Simulation summary

SevenNet-0+D3(BJ) (machine-learned potential) predicts that Al4GaN5 (R3m) has a compression modulus of 204 GPa.
LDA (VWN) predicts that Hf-site Y in C15 W2Hf (Fd-3m) (1 out of 8) has a DOS near E_F (about ±0.4 eV) of 0.528 states/eV per atom.
PBE+D3(BJ) predicts that a two-dimensional crystal of WAu2S4 (P-42m) (3L) has a calculated bandgap energy of 0.81 eV.
DFT-PBEsol predicts that the (100) face of Cd2SSe (Pmn21) (4.2 Å thick) has an ionisation energy of 5.83 eV.
DFT-PBE gives the (10-11) face of alpha-Bi (11.3 Å thick) a mean nearest-neighbour (NN) spacing of 3.124 Å, a slab thickness between the outermost nuclei of 9.430 Å and a minimum interatomic distance of 3.121 Å.
DFT-PBEsol predicts that Al2Cu (C2/m) has a minimum interatomic distance of 2.619 Å.
DFT-PBEsol gives O-site F (next to 1 Hf and 1 Zr) in ZrHfBa2O6 (P4/mmm) (8.33% F substitution) (remark: doubtful) a cell spin magnetic moment of 0.288 μ_B and a maximum site-projected spin moment of 0.032 μ_B.
HSE03 gives a neutral Ga-on-Sc antisite (site 2 of 2) in Sc3GaN4 (P4/mmm) (32-atom cell) a calculated largest E_g near the Fermi energy of 1.446 eV and a calculated electronic gap between occupied and empty levels of 1.446 eV.
rev-vdW-DF2 predicts that Te-site P (3-fold site) in SnSb2S2Te2 (R3m) (1 out of 8) has a substitutional energy of 0.43 eV.
r2SCAN+D3(BJ) gives Ga-site Pb in GaIn3O6 (R3) (1 out of 4) (remark: doubtful) a cell spin magnetic moment of 0.481 μ_B and a maximum site-projected spin moment of 0.093 μ_B.
Measurements on Te (P3221) find a volume of 33.77 Å³/atom (diffraction). DFT-PBEsol predicts that Te (Pm-3m) has a volume per atom of 31.3 Å³/atom.
PBE+D3(BJ) predicts that Al-site Cd (site 2 of 4) in Al4Se3S (P3m1) (1 out of 16) (remark: doubtful) has a substitutional energy of 1.25 eV.
As measured, bulk InSe (phase not stated) has a band gap of 1.32 eV (0 K). DFT (LDA) gives the (010) face of InSe (Pnnm) (16.7 Å thick) a calculated bandgap energy of 0.00 eV.
LDA (VWN) gives PdNiGeSi (Pm) a calculated bandgap energy of 0.00 eV.
DFT-PBEsol gives a two-dimensional crystal of ZrHfS2TeSe a calculated bandgap energy of 0.00 eV.
rigid-ion Morse (force field) predicts that the (001) face of tetragonal γ-AlLiO2 (4.7 Å thick) has a surface energy of 2.00 J m-2.
PBE+D3(BJ) gives SnTiSSe3 (Pm) a volume per atom of 22.9 Å³/atom.
Stillinger-Weber (force field) predicts that a sheet of Mo4SeS5Te2 has a mixing enthalpy ΔH_mix with respect to Mo2S3Te and Mo2Se3Te in the same 2D structure of -0.155 meV atom⁻¹.
DFT-PBE predicts that the (100) face of Ru2SrAs2 (I4/mmm) (4.2 Å thick) (remark: doubtful: it includes the strain energy of another functional's geometry) has a surface energy of 1.30 J m-2.
DFT-PBEsol gives Pb substituting for Ga in Co3GaSnS2 (R-3m) (1 in 4) a lattice parameter along the a axis of 5.230 Å, a c lattice constant of 12.88 Å, a doped-site bond distance d_avg, averaged over the 6 nearest neighbours of 2.727 Å and a relative change in mean atomic volume of 2.207 %.
DFT-PBEsol predicts that the (11-20) face of AlInCO (P3m1) (3.4 Å thick) has a surface energy of 1.07 J m-2.
In the lab, GeSe (Pnma) shows an electron affinity of 4.27 eV (ionisation energy less the band gap). DFT (LDA) gives a two-dimensional crystal of α-GeSe (4L) an electron affinity χ of 4.00 eV.
MACE-MPA-0 (machine-learned potential) gives ErCsSe4 (P4/nbm) (remark: not the ground state) a C44 of 10.93 GPa, a Poisson's ratio ν_H in the Hill approximation of 0.301, a speed of sound (longitudinal, polycrystalline) of 3.269 km s⁻¹, a transverse wave speed c_T in a polycrystalline solid of 1.743 km s⁻¹ and a Debye temperature derived from elastic moduli of 187.3 K.
DFT (r2SCAN) gives Al3Ni (Pnma) a DOS near E_F (about ±0.4 eV) of 0.259 states/eV per atom.